DFT results

We ran r2SCAN on CdGaSbTe in Cm and found that its theoretical Eg is 0.26 eV.
We ran HSE06 on MgZnGeS4 in I-4 and found that its theoretical Eg is 3.54 eV.
We ran r2SCAN on Sr4PbTe4Se in Cm and found that its theoretical Eg is 2.18 eV.
We ran HSE06 on CaAuSi3 in I4mm and found that its theoretical Eg is 0.00 eV.
We ran HSE06 on scandium disilicate in P2_1/c and found that its theoretical Eg is 6.64 eV.
We ran HISS on ZnSnSe3 in R-3 and found that its theoretical Eg is 1.43 eV.
When SrMoSe4 in I4_1/a is calculated with HSE06, the theoretical Eg is 0.94 eV.
In experiments on unstrained Sc2O3 (Ia-3), the band gap is 6.0 eV (approximate). We ran PBEsol on B-type Sc2O3 in C2/m (+1.5% uniaxial strain along [001]) and found that its theoretical Eg is 3.49 eV.
We ran HSE06 on Pd3In2 in P-3m1 and found that its theoretical Eg is 0.00 eV.
Measurements on SiO2 (amorphous, fused silica) find a band gap of 9.0 eV (298 K). We ran PBEsol+D3(BJ) on orthorhombic tridymite (SiO2) in C2221 and found that its theoretical Eg is 5.63 eV.
We ran HISS on SnGe4Pb7 in P3m1 and found that its theoretical Eg is 0.00 eV.
When Y2HfNiCu2Al3 in Amm2 is calculated with HSE12s, the theoretical Eg is 0.00 eV.
Experimentally, MgSiAs2 (I-42d) has a band gap of 1.83 eV. We ran HSEsol on chalcopyrite MgSiAs2 in I-42d and found that its theoretical Eg is 1.76 eV.
When Ga4P2AsSb in Pmm2 is calculated with HSE06@PBE, the theoretical Eg is 1.14 eV.
Experimentally, ZnS (8H, P63mc) at ambient pressure has a band gap of 3.83 eV. We ran HSE06 on 8H-zinc sulfide in P6_3mc (at p = 6 GPa) and found that its theoretical Eg is 3.71 eV.
Experiment gives unstrained WP2 (Cmc21) a band gap of 0 eV (a metal, no gap). When tungsten diphosphide in C2/m (shear strain of +3.6% between the [100] and [010] directions) is calculated with LDA, the theoretical Eg is 0.00 eV.
We ran rMS-RPBEl on LaGeS in P4/nmm and found that its theoretical Eg is 0.00 eV.
We ran HSE06 on NbPd in Pmma and found that its theoretical Eg is 0.00 eV.
Experiment gives unstrained AgInTe2 (I-42d) a band gap of 1.04 eV. We ran AM05 on chalcopyrite silver indium telluride (+2.25% [110] uniaxial strain) (remark: doubtful: the gap is so narrow that the bands may be crossed or inverted) and found that its theoretical Eg is 0.14 eV.
We ran HISS on Ga2Al4N3As3 in Cm (+1.6% strain along [100], no Poisson relaxation) (remark: doubtful: this method may have relaxed the cell to another structure than the given one) and found that its theoretical Eg is 1.07 eV.
Experiment gives unstrained YVO4 (I41/amd) a band gap of 3.8 eV. We ran HSE06 on scheelite-type yttrium orthovanadate in I4_1/a (+1% [001] uniaxial strain) and found that its theoretical Eg is 4.41 eV.
When HfAu2 in I4/mmm (at the lattice parameters of TiAu2) is calculated with HSE06, the theoretical Eg is 0.00 eV.
We ran r2SCAN on Rb6Cl2I3Br in C2 and found that its theoretical Eg is 4.47 eV.
We ran TASK on MgLu2O4 in Fd-3m and found that its theoretical Eg is 5.57 eV.